Within r2SCAN, CuBiW2O8 (P1, No. 1) (-1% biaxial strain parallel to (001)) is found to have a lowest q = 0 optical phonon frequency ν_opt (minus sign if imaginary) of 35.78 cm^-1, a direction-averaged optical dielectric constant of 6.064 and a zero-frequency electronic refractive index (directional average) of 2.463.
Sr2SnPbSi (Pm, No. 6) (-1.2% biaxial strain parallel to (010)) was studied in optB88-vdW, where its calculated electronic band gap equals 0.00 eV.
Within PBEsol, HfAuZn2 (Immm, No. 71) is found to have a cell length a of 4.487 Å, a unit-cell edge length b of 4.486 Å, a unit-cell edge length c of 6.333 Å, a density of 13.19 g/cm^3, a mean distance to the closest neighbouring atom of 2.745 Å and an average distance d_avg from Au to the 8 nearest atoms of 2.746 Å.
ZrTaAs2 (P-6m2, No. 187) was studied in MS-PBEl, where its enthalpy of formation equals -0.70 eV per atom.
Within vdW-DF-C09, Li2TlAlSe4 (I-4) (-3% biaxial strain in the (001) plane) is found to have a strain-induced change in total energy of 4.877 meV per atom and an average of the two in-plane principal stresses (tension taken as positive) of -1.106 GPa.
In4NPAs2 (Amm2, No. 38) was studied in HSE06, where its calculated electronic band gap equals 0.00 eV.
In2AlGaB2As6 (P1) (on the lattice of In2AlGaB2P6) was studied in PET-OMat-S (machine-learned potential) (remark: without LO-TO splitting), where its highest Γ-point phonon frequency equals 693 cm^-1.
Within HSE06, MgCdS2 (Pm, No. 6) (remark: doubtful: it includes the strain energy of another functional's geometry) is found to have an enthalpy of formation of -1.05 eV per atom.
Y2MnCo2 (Immm, No. 71) was studied in r2SCAN (remark: doubtful), where its enthalpy of formation equals -0.10 eV per atom.
Zr2VCr (R-3m) was studied in MACE-MPA-0 (machine-learned potential), where its Voigt–Reuss–Hill shear modulus equals 30.29 GPa, its E_VRH equals 81.84 GPa, its stiffness matrix element C11 equals 129.4 GPa, its stiffness matrix element C12 equals 68.24 GPa, its stiffness matrix element C13 equals 76.43 GPa and its stiffness matrix element C33 equals 122.5 GPa.
Within r2SCAN, Cu2PbTe3 (Imm2, No. 44) is found to have a calculated electronic band gap of 0.00 eV.
Within WC, CdMgZn3S2Te3 (Cm) is found to have an electron effective mass m* of 0.12 mₑ.
In the lab, TiRu (Pm-3m) shows a volume of 14.42 Å³/atom (diffraction). TiRu (P4/mmm) was studied in PBEsol, where its volume per atom equals 14.1 Å3/atom.
CdAu2Sn (Fm-3m, No. 225) was studied in mBEEF, where its mean density of states in a window of roughly ±0.2 eV centred on EF equals 0.349 states/eV per atom and its ⟨vF⟩ equals 11.62 10⁵ m/s.
BiSbS2Te (Cm, No. 8) was studied in LDA, where its Voigt–Reuss–Hill shear modulus equals 27.70 GPa, its E_VRH equals 69.15 GPa, its ω_max(Γ) of the simulation cell equals 245.4 cm^-1 and its ν (Hill average) equals 0.248.
In the lab, PtSn2 (Fm-3m) shows a volume of 22.25 Å³/atom (diffraction). Within LDA, fluorite-type PtSn2 (Fm-3m, No. 225) is found to have a volume per atom of 22.1 Å3/atom.
Within HSE06, CuTlGeS4 (I-4) (on the lattice of CuInGeS4) is found to have a calculated electronic band gap of 1.61 eV.
Pd5InP (P4/mmm) was studied in vdW-DF2, where its enthalpy of formation equals -0.39 eV per atom.
Within GFN1-xTB (tight binding), NaAg4Cl5 (I4/mmm) (+1.5% uniaxial strain along [001], other dimensions held) is found to have a strain-induced change in total energy of 1.293 meV per atom and a σ (uniaxial, tension positive) of 1.276 GPa.
Within r2SCAN, CdHg3Zn2Te6 (P3m1, No. 156) (remark: without LO-TO splitting) is found to have a highest Γ-point phonon frequency of 186 cm^-1.
Li2Ca2BrCl5 (P1, No. 1) was studied in PBEsol, where its electron effective mass m* equals 0.41 mₑ.
Au4Al2Sn3BiSb2 (I-42m, No. 121) was studied in PBEsol, where its bulk modulus B0 equals 81 GPa.
Within rSCAN, Hf2NbSb (P4/mmm) is found to have a mean density of states in a window of roughly ±0.2 eV centred on EF of 0.578 states/eV per atom and a ⟨vF⟩ of 4.508 10⁵ m/s.
BaMg3O4 (Pm-3m, No. 221) was studied in PBEsol, where its Debye temperature (elastic) equals 531.2 K.